Calculated properties

According to r²SCAN, ScC2 (space group C2/m) has a volume of 11 Å^3/atom.
At the MACE-MPA-0 (machine-learned potential) level, SnCu3O4 (tin copper oxide) (space group Pmm2) shows a volume of 13 Å^3/atom.
According to r2SCAN+rVV10, MgPd5Ag2 (space group I4/mmm) has a volume of 15 Å^3/atom.
At the r²SCAN level, Pt4Al (space group I4/m) shows a volume of 15 Å^3/atom.
According to PET-OMat-S (machine-learned potential), Rh3Cu5 intermetallic (space group I-4m2) has a volume of 13 Å^3/atom.
At the r²SCAN level, Ba2LiAg3Sn4 (space group P-4m2) shows a volume of 27 Å^3/atom.
At the PET-MAD-S 1.6 (machine-learned potential) level, Ge5S2SeTe2 (space group R-3m) shows a volume of 23 Å^3/atom.
According to r2SCAN+D3(BJ)-ATM, SrZnSn intermetallic (space group P-6m2) has a volume of 28 Å^3/atom.
At the GGA-PBEsol level, higher manganese silicide Mn4Si7 (+1.6% strain applied along the [001] axis) shows a volume of 12 Å^3/atom. Experimentally, unstrained Mn4Si7 (P-4c2) has a volume of 12.16 Å³/atom (diffraction).
At the PET-OMAD-S (machine-learned potential) level, CaCu4In intermetallic (space group F-43m) (pressure: 6 GPa) shows a volume of 14 Å^3/atom.
According to r²SCAN, Ag3Cu2NiSn2 intermetallic (space group R3m) (pressure: 8 GPa) has a volume of 15 Å^3/atom.
According to rev-vdW-DF2, ZrTiS4 (zirconium titanium sulfide) (space group P2/m) ((100) plane strained biaxially by +1.5%) has a volume of 21 Å^3/atom.